{"compound": "Ta₇Bi", "space_group": "P4/nmm", "system": "without spin polarization", "method": "r2SCAN", "density [g/cm³]": 15.47, "cohesive energy [eV/atom]": 7.23, "states at Fermi level [per eV per atom]": 0.989}
{"compound": "Cu₂Ni₂O₅", "space_group": "C2/m", "method": "r2SCAN+U", "energy above competing phases [meV/atom]": 36}
{"compound": "CuSiO3", "space_group": "Pbcn", "method": "r2SCAN+U", "density [g/cm³]": 4.17, "energy above competing phases [meV/atom]": 51}
{"compound": "Mn2CoAl", "space_group": "F-43m", "method": "r2SCAN", "largest atomic moment [μB]": 3.37, "magnetisation [T]": 0.46, "size of the spin polarisation at Fermi level [%]": 71, "lead of parallel spins over the best other order [meV per magnetic atom]": -109, "measured": "saturation moment per atom = 0.4825 μB (polycrystal, spontaneous magnetisation from isotherms at 2 K up to 10 T)"}
{"compound": "Al2S3", "space_group": "Cc", "method": "the RPA on formation and cohesion (on r2SCAN's orbitals)", "cohesive energy by the RPA [eV per atom]": 4.27, "formation energy by the RPA [eV per atom]": -1.34, "measured": "Al2S3 (P61): cohesive energy = 4.59 eV per atom (heats of formation), formation enthalpy = -172.9 kcal/mol (298 K, combustion microbomb calorimetry)"}
{"compound": "VSnAs₂", "space_group": "Cm", "method": "r2SCAN+rVV10", "net magnetic moment [μB per atom]": 0.0}
{"compound": "YBiIrSe₅", "space_group": "Pmc2₁", "method": "r2SCAN+rVV10", "density [g/cm³]": 8.11, "energy above competing phases [meV/atom]": 111, "cohesive energy [eV/atom]": 4.37, "states at Fermi level [per eV per atom]": 0.33}
{"compound": "Al6O8(O2)", "space_group": "C2/m", "method": "r2SCAN", "formation energy [eV per atom]": -3.0}